DFT results

Sc3RuC4 in Immm | DFT-PBEsol | lattice parameter a 3.283 angstrom | cell length b 4.465 angstrom | c-axis length 12.27 angstrom | density 5.246 g/cc | mean nearest-neighbour distance 1.871 angstrom | shortest C–neighbor distance in the first coordination shell 1.429 angstrom [expt.: a = 3.311, b = 4.489, c = 12.385 Å (293 K, diffraction, on the paper's own axes)]
Cu in Fm-3m | DFT-PBE | transverse acoustic velocity vT in polycrystalline form 2.427 km s⁻¹ | θD from the mean sound velocity 353.7 K [expt.: transverse speed of sound 2325 m/s (298 K, annealed), Debye temperature 315 K (3-layer polytype, calorimetric, fitted where Cm = half of 3R)]
NbMoS4, 2D sheet, uniaxial strain of +2% in the sheet plane, transverse to the shortest primitive vector | GFN1-xTB (tight binding) | mean density of states in a window of roughly ±0.2 eV centred on EF 0.872 states/eV per atom | strain-induced change in total energy 2.683 meV/atom | 2D uniaxial stress σ (positive in tension) 1.258 N/m
CdZn3O4 in R3m, biaxial ε∥ = -0.75%, (0001) plane | DFT-PBEsol | strain-induced change in total energy 0.994 meV/atom | average in-plane stress (σxx + σyy)/2 (tensile > 0) -1.483 GPa
GeSi2N4 in I-42d | GFN1-xTB (tight binding) | mean atomic volume 11 Å³ per atom
Al3B5N8 in Pmm2 | rev-vdW-DF2 | mean atomic volume 10 Å³ per atom
GeSi4 in R3m, uniaxial [11-20] strain of -1.5% | DFT-PBEsol | mean atomic volume 20 Å³ per atom
Fe2NiB3 in Cmcm, biaxial ε∥ = -4.5%, (001) plane | DFT-PBE | net magnetization 0.1 Bohr magnetons per atom
Sr3NbRu2O9 in Cmmm, +2% biaxial strain in the (001) plane, other dimensions held | DFT-PBE | mean nearest-neighbour distance 2.161 angstrom | shortest O–neighbor distance in the first coordination shell 2.000 angstrom | longest center-to-vertex distance in the O coordination polyhedron 2.058 angstrom
TaSbO5 in Pmma | HSE06@PBE | theoretical electronic band gap 1.7 eV
MnPS3 in C2/m | rev-vdW-DF2 | density 3.253 g/cc | mean nearest-neighbour distance 2.138 angstrom | lattice parameter a 6.633 angstrom | cell length b 9.584 angstrom | c-axis length 6.212 angstrom | lattice angle β of the conventional cell 109.7 degrees [expt.: a = 6.083, b = 10.534, c = 6.801 Å (powder XRD refinement, on the paper's own axes)]
Al in Fm-3m | DFT-PBEsol | bulk elastic modulus 84 GPa [expt.: bulk modulus 72 GPa (298 K)]
Au4Cd in R-3m | DFT-PBE | density 16.17 g/cc | mean nearest-neighbour distance 2.938 angstrom | lattice parameter a 2.989 angstrom | c-axis length 35.86 angstrom | mean distance between the cadmium site and the 12 closest atoms 2.980 angstrom
Sn4C3Ge in P3m1 | DFT (LDA) | formation energy from the elements 0.8 eV per atom
WCrCN in I-4m2, external pressure of 6 GPa | DFT (LDA) | mean density of states in a window of roughly ±0.2 eV centred on EF 0.666 states/eV per atom | spin polarization near the Fermi level 12.32 % | highest spin moment of any atom 1.575 μ_B
CdB4Ge in Pmmm | DFT-PBEsol | mean atomic volume 11 Å³ per atom
Zn3S2Te in I-4m2, biaxial ε∥ = -3%, (001) plane | DFT-PBE | mean atomic volume 22 Å³ per atom
GaAl3N4 in Pm, uniaxial [100] strain of -1% | DFT-PBE | lattice parameter a 5.031 angstrom | cell length b 3.156 angstrom | c-axis length 5.464 angstrom | density 3.956 g/cc | mean nearest-neighbour distance 1.905 angstrom | shortest Al–neighbor distance in the first coordination shell 1.887 angstrom
wurtzite MgTe in P63mc, -3% biaxial strain in the (10-10) plane | r²SCAN+SOC | hole effective mass mh* harmonically averaged over directions 0.450 m₀
NiSi in Fm-3m | DFT-r2SCAN (remark: doubtful: it includes the strain energy of another functional's geometry) | formation energy from the elements 0.1 eV per atom [expt.: NiSi (Pnma): formation enthalpy -86.3 kJ/mol]
VNbSe4 in P-6m2, +0.8% biaxial strain in the (0001) plane | PBE+D3(BJ) | lattice parameter a 3.390 angstrom | c-axis length 12.34 angstrom | density 6.214 g/cc | mean nearest-neighbour distance 2.547 angstrom | shortest Nb–neighbor distance in the first coordination shell 2.586 angstrom | longest center-to-vertex distance in the Nb coordination polyhedron 2.586 angstrom
SnSi7 in R3 | WC | mean atomic volume 19 Å³ per atom
PbBrI in F-43m, at 4 GPa | PET-OMAD-S+D3(BJ) (machine-learned potential) | mean atomic volume 31 Å³ per atom
B2 MnAu in Pm-3m, biaxial ε∥ = +3%, (111) plane | WC | mean density of states in a window of roughly ±0.4 eV centred on EF 0.592 states/eV per atom | highest spin moment of any atom 3.997 μ_B [expt.: unstrained MnAu (body-centred tetragonal, c/a < 1, P4/mmm): ordered moment 4.2 μB (for Mn)]